CaInP (P3m1)
functional: SCAN
calculated band gap: 0.73 eV

Lu2C3N6 (R32), +2.25% biaxial strain in the (10-10) plane
functional: BLYP
calculated band gap: 3.49 eV

Sr3Sc2Cu2O5S2 (#139)
functional: DFT (PBEsol)
calculated band gap: 1.84 eV
measured: band gap 3.1 eV

CuPt-ordered Ga2PAs
functional: WC
calculated band gap: 0.91 eV
measured: Ga2PAs (alloy, F-43m): band gap 2.0 eV (300 K)

YCo2BSi (I4mm)
functional: HSE06 hybrid DFT
calculated band gap: 0.00 eV

MoRu4Al3 (#123)
functional: HSE06 hybrid DFT
calculated band gap: 0.00 eV

Mg2CdZnSe2S2 (C2)
functional: PBEsol+D3
calculated band gap: 1.81 eV

PdInSn (#46)
functional: HSE06 hybrid DFT
calculated band gap: 0.00 eV